Benchmark for RbLiBr2 (Cmcm)

### Volume
| source | value | notes |
|---|---|---|
| expt. | 31.56 Å³/atom | diffraction |
| DFT (r2SCAN) | 31.65 Å³/atom | calculated |
| r2SCAN+rVV10 | 30.65 Å³/atom | calculated |
| the RPA on the volume (on r2SCAN's orbitals) | 30.35 Å³/atom | calculated |